Simulation summary

[SCAN+rVV10] Ni2CuAl (P4/mmm): volume = 10.9 Å³ per atom
[PBEsol] Ni4Mo5 (I4/mmm): volume = 13.1 Å³ per atom
[PBEsol] Fe5RhPt2 (I4/mmm): volume = 12.7 Å³ per atom
[PET-OMat-S (machine-learned potential)] In2Ag2Cu4Au (C2/m): volume = 16.1 Å³ per atom
[HSE06] Si5Ge4Sn (Imm2), -2.4% uniaxial strain along [001]: volume = 22.2 Å³ per atom
[BEEF-vdW] Bi4AuPd5 (Immm), pressurized to 8 GPa: volume = 20.8 Å³ per atom
[OFR2] MoTa6 (I4/mmm), pressurized to 6 GPa: volume = 16.9 Å³ per atom
[PET-MAD-S 1.6 (machine-learned potential)] WAlInSe6 (P-31c): volume = 23.3 Å³ per atom
[r2SCAN] Y2Zr2BiSb (I4mm): volume = 26.0 Å³ per atom
[r2SCAN] ordered Ta0.5Nb0.5Al3 (Amm2): volume = 15.7 Å³ per atom
[WC] BaRhO3 (barium rhodate) (P63/mmc): volume = 14.2 Å³ per atom
[LDA] CaO2 (calcium peroxide) (C2/c): volume = 11.7 Å³ per atom
[r²SCAN+D3(BJ)] Mo3Se4Te2 (P3m1), pressurized to 1 GPa: volume = 22.1 Å³ per atom
[r²SCAN+rVV10] MoO3 (molybdenum trioxide) (Cmcm), +1% axial strain in the [010] direction: volume = 12.3 Å³ per atom; vs observed: unstrained MoO3 (Pnma): volume 12.69 Å³/atom (diffraction)
[PBEsol] AlNi4U (F-43m), +1% (001) biaxial strain: volume = 13.2 Å³ per atom
[WC] AgNa2F3 (P-3m1): volume = 13.2 Å³ per atom